Formula  Symmetry  System  Theory  Calculated band gap [eV]  experiment
CsPbI3  I4/mcm  +1.2% uniaxial strain along [100]  HSE06@PBE  1.8  -
ordered Sn0.25Si0.75C  P3m1, trigonal  (0001) biaxial strain, ε = +1%  vdW-DF-cx  1.1  -
cubic double perovskite TaBiBa2O6  -  [001] axis strained by +2%, remaining dimensions unchanged  DFT (PBE)  2.7  TaBiBa2O6 (R-3): band gap 3.2 eV (film, 40 nm, optical absorption)
ordered Ba0.5Sr0.5TiO3  Imm2, orthorhombic  (001) biaxial strain, ε = +1.5%  PBE0  4.2  Ba0.5Sr0.5TiO3 (alloy, Pm-3m): band gap 3.46 eV (film, optical absorption edge)
W2Hf4BN  P-3m1, trigonal  -  DFT (PBEsol)  0.0  -
CuAu-ordered GaAlAs2  P-4m2  -2% biaxial strain in the (001) plane  DFT (PBEsol)  1.0  -
ZnCdAsI  R3m, rhombohedral  -  r2SCAN0  1.4  -
ordered Hf0.75Zr0.25O2  P1, triclinic  (001) biaxial strain, ε = +1.5%  SCAN  4.5  -
VTaS5  P2_1/m, monoclinic  -  B3LYP  1.8  -
Ti2ZrBa3O9  Amm2, orthorhombic  -  hybrid DFT (HSE06)  4.1  -
3R-InCuO2  -  (11-20) biaxial strain, ε = +2.25%  HSEsol  1.4  -
RuGa3C4  Immm, orthorhombic  -  DFT (PBEsol)  0.0  -